First-principles data

GFN1-xTB (tight binding) gives ZrSnPt3Se10 in P3m1 (at 3 GPa) a mean density of states in a window of roughly ±0.4 eV centred on EF of 0.526 states/eV per atom.

DFT (r2SCAN) predicts that tetragonal Sr2HfZrO6 in No. 87 has a formation enthalpy of -3.6 eV/atom.

DFT (PBEsol) gives tetragonal Hf5Pd in No. 123 a lowest Γ-point phonon frequency excluding acoustic modes (imaginary reported as negative) of 53.73 cm⁻¹.

r²SCAN+D3(BJ) predicts that rhombohedral In2Ga2S3Se in No. 160 has a unit-cell parameter a of 3.774 Å, a lattice constant c of 48.15 Å, a crystallographic density Dx of 4.565 g cm⁻³, an average nearest-neighbor distance of 2.457 Å, a minimum first-shell coordination distance d_min of In of 2.498 Å and a longest In bond length in the first coordination shell of 2.786 Å.

optB88-vdW gives D022 niobium trialuminide (-0.8% biaxial strain in the (110) plane) a volume per atom of 16 Å^3/atom.

WC predicts that tetragonal VRu2Zn in No. 123 (at 4 GPa) has a mean density of states in a window of roughly ±0.2 eV centred on EF of 0.680 states/eV per atom and an average band velocity magnitude at EF of 3.523 10⁵ m/s.

hybrid DFT (HSE06) predicts that monoclinic SnO2 (tin dioxide) in No. 12 (remark: without LO-TO splitting) has a highest phonon wavenumber at q = 0 (without LO–TO splitting) of 768 cm⁻¹. When SnO2 (rutile, P42/mnm) is measured, the highest zone-centre phonon is 782 cm⁻¹ (single crystal, B2g).

LAK predicts that hexagonal LiNbTe2 in No. 194 has a direction-averaged hole mass mh (harmonic mean) of 0.795 m₀.

DFT (r2SCAN) predicts that NbTaSi2C4 in P3m1 (-2.4% uniaxial strain along [11-20]) has a unit-cell parameter a of 3.212 Å, a lattice constant c of 11.04 Å, a crystallographic density Dx of 6.458 g cm⁻³, an average nearest-neighbor distance of 1.947 Å, a minimum first-shell coordination distance d_min of Nb of 2.035 Å and a longest Nb bond length in the first coordination shell of 2.210 Å.

PBEsol+D3(BJ) predicts that Si5GeSn4 in I-4m2 has a theoretical min. direct gap of 0.175 eV.

DFT (PBEsol) predicts that MgTiRhTl in F-43m has an effective mass of electrons of 1.24 m₀.

rVV10 predicts that trigonal TaNb2S2Se4 in No. 156 has a lowest Γ-point phonon frequency excluding acoustic modes (imaginary reported as negative) of 21.07 cm⁻¹.

hybrid DFT (HSE06) gives CaAu3B in P-6m2 a mean density of states in a window of roughly ±0.2 eV centred on EF of 0.243 states/eV per atom.

PET-OMAD-S (machine-learned potential) predicts that TaVCu6Zn4 in I4/mmm (remark: without LO-TO splitting) has a highest phonon wavenumber at q = 0 (without LO–TO splitting) of 259 cm⁻¹.

hybrid DFT (HSE06) predicts that double perovskite tricalcium tungstate (-1.2% biaxial strain in the (100) plane) has a unit-cell parameter a of 5.555 Å, a cell parameter along the b axis of 5.738 Å, a lattice constant c of 9.595 Å, a crystallographic density Dx of 5.245 g cm⁻³, an average nearest-neighbor distance of 2.026 Å and a minimum first-shell coordination distance d_min of Ca of 2.252 Å. In experiments on Ca3WO6 (P21/c), a = 5.54, b = 5.79 Å (powder XRD, on the paper's own axes).

OFR2 predicts that trigonal Sn3Ge2Si3 in No. 156 (at 2 GPa) has a mean density of states in a window of roughly ±0.2 eV centred on EF of 0.164 states/eV per atom.